DFT results

Compound, Symmetry, experiment, Functional, Volume [Å³ per atom]
RhVO₄ (rhodium orthovanadate), Cc, -, r²SCAN+U, 10.3
Y₅Bi₂O₆F₉, Cmc2₁, -, r2SCAN, 14.1
HfNb, Imma, -, r2SCAN, 20.1
Ti4TaN5, C2/m, -, r2SCAN, 9.7
Lu₄HfMo₃O₁₄, R3̄, -, r²SCAN+U, 12.2
PHF₄ (tetrafluorophosphorane), Cmcm, -, r²SCAN+rVV10, 11.8
LaY₃Rh₃PtSbTe₃, R3m, -, r²SCAN+rVV10, 23.6
BNH, Cmcm, -, r²SCAN+rVV10, 8.8
Na₁₁Ca₂Sc₂As₃, P3̄m1, -, r2SCAN, 34.8
CAsOF₇, Cm, -, r²SCAN+rVV10, 12.8
CoMn₅S₄, Pmm2, -, r2SCAN, 19.1
HfMnFe2Co4, P4/mmm, -, r2SCAN, 12.6
La₃YSn₄O₁₄, R3̄m, -, r2SCAN, 13.7
MgAl2S4, Cmcm, MgAl2S4 (Pnma): volume = 19.10 Å³/atom (diffraction), r2SCAN, 22.9
Mn₂Co₃Si₂, Immm, -, r2SCAN, 12.0
Ta₃In₅Pb₂Bi₅, P4/nmm, -, PBEsol, 27.5
LiMgPdSn-type TiVCrAl, -, -, r2SCAN, 15.1
CdSnP₂ (cadmium tin diphosphide), P4̄m2, -, HSE06, 25.4
MgZnSe2, Pmn21, -, r²SCAN+rVV10, 24.2
NaBr₂Cl, Pnma, -, r²SCAN+rVV10, 28.3
Al₂Rh₄O₉, P3̄c1, -, HSE06, 9.8
KNa5AlAs3, P-1, -, r2SCAN, 24.9
SrThOs4B4, F222, -, r2SCAN, 15.2
Tl₆TeO₁₂, R3̄, volume = 13.32 Å³/atom (diffraction), r2SCAN, 13.6